DFT results

Within r2SCAN+rVV10, TlCdFBr2 (space group P21/m) (+0.5% biaxial strain in the (001) plane) is found to have a volume of 26.9 A^3/atom.
Within PET-OMat-S (machine-learned potential), rhombohedral Ge9Si (space group R3m) is found to have a volume of 23.5 A^3/atom.
Within BLYP, Mg3ZnO4 (space group Pmmm) (at 8 GPa) is found to have a volume of 9.6 A^3/atom.
Within r2SCAN0, trigonal InO6SbTe (space group P312) is found to have a volume of 16.3 A^3/atom.
PdPtNi2Te8 (space group C2/m) was studied in r2SCAN+D3(BJ), where its volume equals 23.5 A^3/atom.
Within DFT (PBEsol), rhombohedral AuBa2IO2 (space group R-3m) is found to have a volume of 27.8 A^3/atom.
Within DFT (PBEsol), tetragonal PtTa (space group P4/nmm) is found to have a volume of 16.4 A^3/atom.
Within hybrid DFT (HSE06), orthorhombic AgCsF4Rb2 (space group Imm2) is found to have a volume of 22.8 A^3/atom.
Within hybrid DFT (HSE06), tetragonal AsNaO4Zn (space group I-4) is found to have a volume of 15.2 A^3/atom.
rhombohedral AlCNb2 (space group R-3m) was studied in DFT (PBEsol), where its volume equals 14.6 A^3/atom.
tetragonal Br2Cl4Cs2Se (space group I4/mmm) was studied in WC, where its volume equals 31.0 A^3/atom.
Within DFT (PBEsol), Mg3V2O8 (space group Cmce) (-1% biaxial strain in the (001) plane) is found to have a volume of 10.9 A^3/atom.
hexagonal GaN2SbSc4 (space group P-6m2) was studied in hybrid DFT (HSE06), where its volume equals 16.2 A^3/atom.
LiIrSe2 (space group P-3m1) was studied in r2SCAN+D3(BJ)-ATM, where its volume equals 17.8 A^3/atom.
Within OFR2, hexagonal LiSiZr (space group P-6m2) is found to have a volume of 15.9 A^3/atom.
Within DFT (r2SCAN), SrClBr (space group R-3m) (-1% biaxial strain in the (11-20) plane) is found to have a volume of 31.0 A^3/atom.
Within hybrid DFT (HSE06), ε-Ag3Sn (space group Pmmn) (-1.5% uniaxial strain along [010]) is found to have a volume of 19.0 A^3/atom. Experiment gives unstrained Ag3Sn (Pmmn) a volume of 18.49 Å³/atom (diffraction).
trigonal As4Au2Ba3Zn2 (space group P-3m1) (+3% [1-100] uniaxial strain) was studied in BLYP, where its volume equals 28.9 A^3/atom.
monoclinic I5Li3Tl2 (space group C2/m) was studied in DFT (r2SCAN), where its volume equals 34.6 A^3/atom.
Within r2SCAN-L, tetragonal CrIrTa2 (space group P4/mmm) ((001) biaxial strain, ε = -1.2%) is found to have a volume of 15.4 A^3/atom.
Within HISS, CPb3 (space group P3m1) is found to have a volume of 26.1 A^3/atom.
Within DFT (r2SCAN), Rb2KInBr4 (space group P2/m) (+2% uniaxial strain along [001]) is found to have a volume of 39.1 A^3/atom.
Within hybrid DFT (HSE06), tetragonal MnNbRu2 (space group P4/mmm) is found to have a volume of 14.7 A^3/atom.
monoclinic Hf3Pt2 (space group C2/m) was studied in DFT (PBEsol), where its volume equals 20.5 A^3/atom.
tetragonal Cu2RhTi (space group I4/mmm) was studied in r2SCAN+rVV10, where its volume equals 12.8 A^3/atom.
Within rVV10, SiSSe (space group Cmmm) is found to have a volume of 24.9 A^3/atom.
Within SOGGA, monoclinic AsP3Ta4 (space group Cm) is found to have a volume of 15.7 A^3/atom.
cubic TiV2 (space group Fd-3m) was studied in DFT (r2SCAN), where its volume equals 14.8 A^3/atom.
Within DFT (r2SCAN), cubic TiZn4Zr (space group F-43m) ((001) biaxial strain, ε = +2.25%) is found to have a volume of 16.2 A^3/atom.
Within DFT (r2SCAN), orthorhombic GaO (space group Imm2) (+0.5% [010] uniaxial strain) is found to have a volume of 15.3 A^3/atom.
Within DFT-LDA, tetragonal Ca4SSe3 (space group P4/mmm) is found to have a volume of 23.7 A^3/atom.
VSn3 (space group I4/mmm) was studied in r2SCAN+D3(BJ)-ATM, where its volume equals 22.8 A^3/atom.